DFT results

orthorhombic N2TaTi (No. 44), +3% biaxial strain in the (010) plane by SCAN -> mean density of states in a window of roughly ±0.2 eV centred on EF 0.702 states/eV per atom, average electron speed at the Fermi level 2.398 10⁵ m/s
Ru (Fm-3m) by GFN1-xTB (tight binding) -> VRH shear modulus G 150.9 GPa, Young's modulus E in the Hill approximation 366.9 GPa, elastic stiffness constant C11 345.8 GPa, elastic stiffness constant C12 149.4 GPa, elastic stiffness constant C44 201.4 GPa, Poisson's ratio (Hill) 0.215; vs expt.: Ru (P63/mmc): shear modulus 172 GPa, Young's modulus 414 GPa (annealed); Ru (hcp, P63/mmc): Poisson's ratio 0.251
ZrS3 (P21/m), -2% biaxial strain in the (001) plane by rVV10 -> calculated bandgap energy 0.89 eV; vs expt.: unstrained ZrS3 (P21/m): band gap 2.0 eV (roughly, at an unstated temperature)
trigonal AlGaNP (No. 156) by PET-OMAD-S (machine-learned potential) -> formation enthalpy -0.54 eV atom⁻¹
cubic MnPd (No. 221) by DFT-PBEsol (remark: not the ground state) -> volume 14.5 Å3/atom; vs expt.: volume 15.63 Å³/atom (diffraction)
trigonal MgSe3Zn2 (No. 156) by MS2 -> calculated bandgap energy 1.79 eV
monoclinic N5NbTi4 (No. 12), -1% biaxial strain in the (010) plane by LAK -> mean density of states in a window of roughly ±0.2 eV centred on EF 0.399 states/eV per atom
hexagonal BaPbSe6V2 (No. 187), at 6 GPa by PW91 -> magnetic moment 0.10 μB/atom
tetragonal MnN (No. 119), -1.5% biaxial strain in the (001) plane by PET-OMat-S (machine-learned potential) -> volume 9.9 Å3/atom
monoclinic ordered NiSi0.25Ge0.75 (No. 8), -1.6% uniaxial strain along [100] by DFT-PBEsol -> volume 12.7 Å3/atom
tetragonal Ba2O6TaTi (No. 123) by RPBE -> mean density of states in a window of roughly ±0.2 eV centred on EF 0.241 states/eV per atom
MoWS4 (P-6m2) by rev-vdW-DF2 -> volume 17.9 Å3/atom
orthorhombic Nb2Si8TaZr (No. 21), +3.6% biaxial strain in the (001) plane by DFT-r2SCAN -> volume 15.8 Å3/atom
TiSnS4 (I-4), -3% uniaxial strain along [001] by GW (G0W0@PBE) -> calculated bandgap energy 2.13 eV
orthorhombic CuNiZn2 (No. 47), -1.2% biaxial strain in the (010) plane by DFT-PBE -> volume 12.5 Å3/atom
orthorhombic ordered Zr0.2Ti0.8N (No. 71), +2% biaxial strain in the (001) plane by DFT-PBE -> mean density of states in a window of roughly ±0.2 eV centred on EF 0.452 states/eV per atom, strain-induced change in total energy 12.90 meV per atom, average in-plane stress (tensile positive) 10.07 GPa
orthorhombic BiCl2CuS (No. 63), -3% uniaxial strain along [010], other dimensions held by MACE-MPA-0 (machine-learned potential) -> frequency of the lowest Γ-point optical mode (negative values denote imaginary frequencies) -38.59 cm-1
orthorhombic Ga3N4Y (No. 65), on the lattice of YAl3N4 by DFT-r2SCAN -> calculated smallest direct gap 0.534 eV
monoclinic As2GaIn2N (No. 8) by PET-OMat-S (machine-learned potential) -> frequency of the lowest Γ-point optical mode (negative values denote imaginary frequencies) 60.19 cm-1
In4GaAl2P7 (R3m), -2% uniaxial strain along [0001] by DFT-PBEsol -> calculated smallest direct gap 0.833 eV
orthorhombic BaHfO6PbZr (No. 47) by DFT-PBE (remark: doubtful) -> harmonic mean of the directional hole effective masses 1.732 mₑ
rhombohedral CdSSe3Zn3 (No. 160), +1% uniaxial strain along [1-100] by DFT (LDA) -> electron effective mass m* 0.10 mₑ
trigonal CGe2NbSi2 (No. 156) by PET-MAD-S 1.6 (machine-learned potential) -> frequency of the lowest Γ-point optical mode (negative values denote imaginary frequencies) 29.77 cm-1
OsBC (P63mc) by PET-OMat-S (machine-learned potential) -> frequency of the lowest Γ-point optical mode (negative values denote imaginary frequencies) -147.2 cm-1